At the MACE-MPA-0 (machine-learned potential) level, Fe3Co2Ni (space group P4/mmm, #123) shows an E_f of -0.01 eV atom⁻¹. At the rev-vdW-DF2 level, Cs2Pb2ClBr5 (space group Fmm2, #42) ((010)-plane biaxial strain: -1.6%) shows a theoretical bandgap of 1.67 eV. According to PBEsol, Ca2ZrTiO6 (space group Pmm2, #25) has an average electron effective mass of 0.82 m_0. According to PBEsol, GaAlSb2 (space group P3m1, #156) has a mean atomic volume of 28.8 A^3/atom. According to PBEsol, HfTi3O8 (space group P-4m2, #115) (remark: doubtful: it includes the strain energy of another functional's geometry) has an E_f of -3.14 eV atom⁻¹. According to PBEsol, Y2PbTiO6 (space group R32, #155) has a theoretical bandgap of 1.41 eV. Measurements on unstrained Si (Fd-3m) find a volume of 20.02 Å³/atom (300 K, diffraction). At the PBE level, hexagonal diamond Si (space group P63/mmc) (+2.4% uniaxial strain along [1-100]) shows a mean atomic volume of 20.8 A^3/atom. According to optB88-vdW, AgCrSeTe (space group R3m, #160) (+3% (0001) biaxial strain, out-of-plane dimension fixed) has a net spin moment of 0.75 Bohr magnetons per atom.